Calculated properties

Compound; Space group; Case; Functional; Result; observed
ordered PbSe0.25Te0.75; Pmmm, #47; point defect Na_Pb (site 3 of 3), 1-in-16 replacement; r²SCAN; "a 4.536 Å; unit-cell edge length b 6.433 Å; c-axis lattice parameter 9.080 Å; average bond length at the dopant site (6 nearest neighbors) 3.204 Å; lattice volume change on a per-atom basis -1.353 %"; -
VPt7Ge2 (vanadium platinum germanide); I4/mmm, #139; point defect Ti_V, 1-in-5 replacement; r²SCAN; "a 3.955 Å; c-axis lattice parameter 20.35 Å; average bond length at the dopant site (12 nearest neighbors) 2.779 Å; lattice volume change on a per-atom basis 0.134 %"; -
Y2GeO5; C2/c; Se substituting for Ge, 1 in 4; HSE; "a 15.30 Å; unit-cell edge length b 6.810 Å; c-axis lattice parameter 10.45 Å; average bond length at the dopant site (4 nearest neighbors) 1.854 Å; lattice volume change on a per-atom basis 0.195 %"; -
dialuminum trisulfide; -; sheet; r²SCAN; "a 3.595 Å; unit-cell edge length b 5.875 Å; thickness excluding van der Waals radii 6.790 Å"; -
trirutile nickel tantalate; -; -; HSE; "a 4.730 Å; c-axis lattice parameter 9.101 Å; volumetric mass density 8.426 g/cm³; mean NN distance 1.984 Å; shortest interatomic distance d_min 1.966 Å"; a = 4.722, c = 9.15 Å (trirutile)
La3AgSnS7 (lanthanum silver tin sulfide); P63, #173; -; HSE; "a 10.46 Å; c-axis lattice parameter 6.036 Å"; a = 10.378, c = 5.99 Å (hexagonal)
RbO8 (rubidium oxide); P4/mmm, #123; -; r2SCAN+D3(BJ); "a 5.063 Å; c-axis lattice parameter 5.409 Å"; -
Li9NS3; Pm-3m, #221; -; HSE; a 5.464 Å; a = 5.525 Å (powder X-ray diffraction)
MgLaCuP2 (magnesium lanthanum copper phosphide); P3m1, #156; point defect Sb_Mg, 1-in-6 replacement; r²SCAN; "a 4.122 Å; c-axis lattice parameter 7.198 Å; average bond length at the dopant site (4 nearest neighbors) 2.726 Å; lattice volume change on a per-atom basis 2.943 %"; -
Zr4AuGe (zirconium gold germanide); P4/mcc, #124; point defect Al_Ge, 1-in-4 replacement; r²SCAN; "a 6.732 Å; c-axis lattice parameter 5.499 Å; average bond length at the dopant site (10 nearest neighbors) 2.847 Å; lattice volume change on a per-atom basis 0.535 %"; -
intermetallic Pt3Cu2Al2; R3m, #160; point defect Ag_Pt (next to 3 Al, 3 Cu and 6 Pt), dopant: Ag, 16.7%; r²SCAN; "a 2.801 Å; c-axis lattice parameter 44.16 Å; average bond length at the dopant site (12 nearest neighbors) 2.781 Å; lattice volume change on a per-atom basis 1.055 %"; -
Ta2MoSi2; P4/mbm; Al substituting for Si, 1 in 12; r²SCAN; "a 6.569 Å; c-axis lattice parameter 3.538 Å; average bond length at the dopant site (9 nearest neighbors) 2.626 Å; lattice volume change on a per-atom basis 0.569 %"; -
ordered ZnS0.75Te0.25; Amm2, #38; point defect Se_Te, 1-in-4 replacement; r²SCAN; "a 3.925 Å; unit-cell edge length b 7.855 Å; c-axis lattice parameter 11.08 Å; average bond length at the dopant site (4 nearest neighbors) 2.416 Å; lattice volume change on a per-atom basis -1.650 %"; -
Cu2ZnSnS3Se; P1, #1; point defect O_S (site 2 of 3), 1-in-12 replacement; r²SCAN; "a 5.441 Å; unit-cell edge length b 5.447 Å; c-axis lattice parameter 6.640 Å; average bond length at the dopant site (4 nearest neighbors) 2.126 Å; lattice volume change on a per-atom basis -2.456 %"; -
YPSe4; P-1; Cl substituting for Se (site 1 of 4), 1 in 16; r2SCAN+D3(BJ); "a 6.744 Å; unit-cell edge length b 6.902 Å; c-axis lattice parameter 7.000 Å; average nearest-neighbor distance at the doped site 2.687 Å; lattice volume change on a per-atom basis -0.396 %"; -
SnSiO4; Cmmm; Ge substituting for Si, 1 in 4; r²SCAN; "a 6.297 Å; unit-cell edge length b 6.450 Å; c-axis lattice parameter 2.969 Å; average bond length at the dopant site (6 nearest neighbors) 1.911 Å; lattice volume change on a per-atom basis 2.029 %"; -
intermetallic Sr2Ca2Mg; I4/mmm, #139; -; GGA-PBEsol; "a 4.154 Å; c-axis lattice parameter 23.61 Å; volumetric mass density 2.280 g/cm³; mean NN distance 3.654 Å; shortest interatomic distance d_min 3.561 Å"; -
SnPt2SSe5; P3m1, #156; -; r2SCAN+D3(BJ); "a 3.723 Å; c-axis lattice parameter 16.76 Å"; -
intermetallic WMoCu2Al8; P312, #149; -; r²SCAN; "a 4.886 Å; c-axis lattice parameter 8.513 Å"; -
intermetallic MnPd8; I4/mmm, #139; -; GGA-PBEsol; "a 8.200 Å; c-axis lattice parameter 3.864 Å; volumetric mass density 11.58 g/cm³; mean NN distance 2.705 Å; shortest interatomic distance d_min 2.697 Å"; -
HfTaSSe3; P3m1, #156; point defect Br_S, 1-in-4 replacement; r2SCAN+D3(BJ); "a 3.630 Å; c-axis lattice parameter 12.33 Å; average bond length at the dopant site (3 nearest neighbors) 2.844 Å; lattice volume change on a per-atom basis 2.688 %"; -
HfNi4Si2 (hafnium nickel silicide); P42/mnm, #136; point defect Ga_Si, 1-in-8 replacement; r²SCAN; "a 6.900 Å; c-axis lattice parameter 3.653 Å; average bond length at the dopant site (6 nearest neighbors) 2.353 Å; lattice volume change on a per-atom basis 0.786 %"; -
intermetallic TiTa2Mo5; I4/mmm, #139; -; r²SCAN; "a 6.372 Å; c-axis lattice parameter 6.377 Å; volumetric mass density 11.41 g/cm³; mean NN distance 2.760 Å; Ta–neighbour distance averaged over the 8 closest atoms 2.760 Å"; -
Sr2Pt3AuSi4 (strontium platinum gold silicide); P-4m2, #115; -; r²SCAN; "a 4.333 Å; c-axis lattice parameter 9.948 Å"; -